DFT results

r2SCAN gives MgGa2GeO6 [P21/c] a volume of 10.7 Å³ per atom. r2SCAN predicts that BaLaSn2N3 [C2/m] has a volume of 22.2 Å³ per atom. r2SCAN gives alpha-BiB3O6 [C2] a volume of 11.4 Å³ per atom. In the lab, it shows a volume of 11.13 Å³/atom (diffraction). r2SCAN predicts that Ba5Ir2O10 [C2221] has a volume of 16.3 Å³ per atom. r2SCANh predicts that bixbyite In2O3 has a volume of 13.0 Å³ per atom. In the lab, it shows a volume of 12.94 Å³/atom (diffraction). r2SCAN+U predicts that Ba4Mo2TcO12 [R-3m] has a volume of 15.5 Å³ per atom. r2SCAN predicts that CaYH4 [P4/mmm] has a volume of 12.3 Å³ per atom. r2SCAN gives Ga6Se [Cmcm] a volume of 23.7 Å³ per atom. r2SCAN+rVV10 gives Hg3Bi2P4 [P4/mmm] a volume of 23.8 Å³ per atom. r2SCAN predicts that ZrBe4C3 [R-3m] has a volume of 8.4 Å³ per atom. r2SCAN+U gives Cu2NiWO5 [C2] a volume of 12.6 Å³ per atom. r2SCAN+U predicts that SrCu3Tc4O12 [Im-3] has a volume of 10.7 Å³ per atom.